Crystal; Space group; Case; Theory; Remark; Result; experiment
Ta-Mn-Ru compound TaMn4Ru; F-43m; +2% biaxial strain in the (111) plane, other dimensions held; rVV10; -; "density of states within about 0.2 eV of the Fermi level 1.127 states/eV per atom; energy relative to the unstrained cell 18.04 meV/atom; mean in-plane stress, positive in tension 11.21 GPa"; -
scandium cobalt aluminum silicide (Sc3CoAl3Si2); P-62m; -; MACE-MPA-0 (machine-learned potential); -; "shear modulus (Hill average) 75.18 GPa; Young's modulus (Hill average) 183.9 GPa; elastic constant C11 189.5 GPa; elastic constant C12 58.82 GPa; elastic constant C13 74.87 GPa; elastic constant C33 201.8 GPa"; -
aluminum gallium telluride (AlGaTe5); I-4; -; r2SCAN meta-GGA; -; volume 33.0 Å³/atom; -
NbW3C2Si2; P3m1; -; r2SCAN meta-GGA; -; formation energy -0.10 eV/atom; -
MgIn2SeS3; P1; +1.2% uniaxial strain along [100]; r2SCAN meta-GGA; without LO-TO splitting; highest zone-center phonon frequency 342 cm-1; -
chalcopyrite InLiTe2; -; -; r²SCAN+D3(BJ); -; "lowest optical phonon at the zone centre (negative if imaginary) 44.39 cm⁻¹; mean electronic relative permittivity 6.445; long-wavelength refractive index (mean over directions) 2.539"; -
RbMgAgTe2; I-4m2; +1% uniaxial strain along [001], other dimensions held; r2SCAN meta-GGA; -; static dielectric constant 10.6; -
Pd-Cu-Zn compound PdCuZn; I4mm; -; PET-OMAD-S (machine-learned potential); -; "elastic constant C44 91.93 GPa; Poisson's ratio (Hill average) 0.377"; -
Mg2HfS3O; Cm; -; TM; -; calculated smallest direct gap 2.385 eV; -
CaFe2O4-type Y2SrO4; -; -; r2SCAN meta-GGA; -; static dielectric constant 18.7; static permittivity = 15.4 (polycrystal, microwave measurement at 11 GHz)
gallium niobium oxide (GaNbO4); F-43m; -; BEEF-vdW; -; "shear modulus (Hill average) 15.71 GPa; Young's modulus (Hill average) 44.38 GPa; elastic constant C11 98.51 GPa; elastic constant C12 78.06 GPa; elastic constant C44 20.95 GPa"; -
titanium niobium antimonide (TiNb2Sb); Ama2; -; N12-SX; -; density of states within about 0.2 eV of the Fermi level 0.769 states/eV per atom; -